Simulation summary

Formula & Space group & Case & measured & Method & Elastic Debye temperature [K] \\
\hline
C2NbSi & P3m1 & - & - & DFT-r2SCAN & 634.5 \\
AlZrC2 & R-3m & - & - & DFT-r2SCAN & 587.7 \\
Ge2STe & R3m & - & - & rev-vdW-DF2 & 247.9 \\
Ti2RuMo & P4/mmm & - & - & DFT-PBEsol & 429.4 \\
TaNb2 & I4/mmm & - & - & DFT-r2SCAN & 250.9 \\
BeCdSeTe & Pmm2 & - & - & DFT-PBEsol & 239.0 \\
CsYTe2 & R-3m & - & - & DFT (LDA) & 185.5 \\
CuAu-I AlAs2Ga & - & - & - & PET-OMAD-S (machine-learned potential) & 333.7 \\
CHfW & P3m1 & - & - & DFT-r2SCAN & 406.9 \\
MoTaW2 & P4/mmm & - & - & DFT-PBEsol & 364.1 \\
hcp Hf & P63/mmc & - & Debye temperature = 252.15 K & DFT-PBEsol & 240.8 \\
B2 CaPd & - & - & - & DFT-PBEsol & 230.0 \\
AsCHfZr & P3m1 & - & - & DFT-PBEsol & 303.7 \\
GaInN2 & P-4m2 & - & - & DFT-PBEsol & 466.0 \\
C2NbTi & P4/mmm & - & - & DFT-PBEsol & 859.4 \\
Cl3FRb4 & Pm-3m & - & - & DFT-PBEsol & 182.1 \\
KNaTe & P4/nmm & - & - & r²SCAN+D3(BJ) & 189.9 \\
AsB2N & P-4m2 & ε_biax = +2% in the (001) plane & - & DFT-PBEsol & 894.5 \\
RuAl2 & I4/mmm & - & RuAl2 (orthorhombic TiSi2 type, Fddd): Debye temperature = 520 K (ceramic, from elastic constants, ultrasonic pulse echo) & DFT-PBEsol & 625.3 \\
L11 CuPt & - & - & Debye temperature = 314 K (from the low-temperature heat capacity, on a sample with 50.44 at.% Pt) & DFT-PBEsol & 332.6 \\
In2PSb & R3m & - & - & DFT-PBEsol & 226.7 \\
TiAl2 & Cmcm & - & - & DFT-PBEsol & 563.2 \\
Pb3STe2 & P-3m1 & - & - & DFT-PBEsol & 195.6 \\
L12 Pt3Zn & Pm-3m & - & - & PET-OMAD-S (machine-learned potential) & 265.8 \\